PBE+U run on RbGdSiS4 in P21, no. 4 finished: magnetic moment = 1.00 μB per atom
r2SCAN run on PbSiGe2 in P3m1, no. 156 (remark: doubtful: it includes the strain energy of another functional's geometry) finished: formation energy = 0.25 eV per atom
revPBE run on LaBiAl2O6 in P-3m1, no. 164, at the lattice parameters of LaYAl2O6 finished: electron effective mass = 0.48 electron masses
PBEsol+U run on BaCoSO in Cmcm, +2% biaxial strain in the (100) plane finished: calculated band gap = 1.23 eV; vs measured: unstrained BaCoSO (Cmcm): band gap 1.3 eV (single crystal, 295 K, optical conductivity from reflectance)
SevenNet-l3i5 (machine-learned potential) run on PbZnSSe in R3m (remark: doubtful: it relaxed to a cell whose proportions differ from the given one's by over 8%) finished: lowest optical phonon at the zone centre (negative if imaginary) = 18.59 cm⁻¹
PBE run on SmMnCo3B in P6/mmm, no. 191 finished: volume = 12.8 Å³ per atom
r2SCAN run on RbNb2O5 in Cmmm, -2.25% biaxial strain in the (001) plane finished: lattice constant a = 4.053 Å, lattice constant b = 12.24 Å, lattice constant c = 3.951 Å, density = 5.952 g/cm³, mean distance to the nearest neighbour = 2.088 Å, shortest distance from Nb to its first shell of neighbours = 1.956 Å
PET-OMat-S (machine-learned potential) run on Zn5STe4 in R3m finished: elastic constant C44 = 18.89 GPa, Poisson's ratio (Hill average) = 0.292, longitudinal speed of sound in a polycrystal = 3.744 km/s, transverse speed of sound in a polycrystal = 2.030 km/s, elastic Debye temperature = 223.0 K
PBE run on Li3Pb in Fm-3m, no. 225 finished: bulk modulus = 26 GPa
GLLB-SC run on ScAl3O6 in P-3m1, no. 164 finished: calculated smallest direct gap = 7.178 eV
HSE06 run on hexagonal sodium bismuthide in P63/mmc, no. 194 finished: calculated smallest direct gap = 0.166 eV; vs measured: Na3Bi (6-layer polytype, P63/mmc): band gap 0.07 eV (film, 3 layers, 4.5 K, scanning tunnelling spectroscopy)
PBE run on Sn2SeTe in R-3m finished: volume = 30.1 Å³ per atom